First-principles data

MgPt in P-6m2
functional: PBEsol
density of states within about 0.2 eV of the Fermi level: 0.461 states/eV per atom
mean Fermi velocity: 8.055 10⁵ m/s
shear modulus (Hill average): 42.76 GPa
Young's modulus (Hill average): 116.0 GPa
elastic constant C11: 168.3 GPa
elastic constant C12: 115.4 GPa

CuMo₂Ru in P4mm
functional: PBEsol
bulk modulus: 264 GPa

hcp Mg
functional: r²SCAN+D4
density of states within about 0.4 eV of the Fermi level: 0.366 states/eV per atom

L12 GeNi₃
functional: r2SCAN
remark: doubtful
electron-phonon coupling constant λ: 0.120
electrons' mean free path at 300 K: 10.22 nm

MgSb2 in I4/mcm
functional: PBEsol
calculated band gap: 0.00 eV

B3 BeS, +0.8% uniaxial strain along [111]
functional: r2SCAN
electron effective mass: 0.36 electron masses

zinc-blende BP, at 6 GPa
functional: PBE+D4
volume: 11.0 Å³ per atom
lab value: BP (F-43m) at ambient pressure: volume 11.68 Å³/atom (diffraction)

AlCuTi in F-43m
functional: SevenNet-0 (machine-learned potential)
shear modulus (Hill average): 31.75 GPa
Young's modulus (Hill average): 86.71 GPa
elastic constant C11: 155.2 GPa
elastic constant C12: 83.57 GPa
elastic constant C44: 29.31 GPa
Poisson's ratio (Hill average): 0.365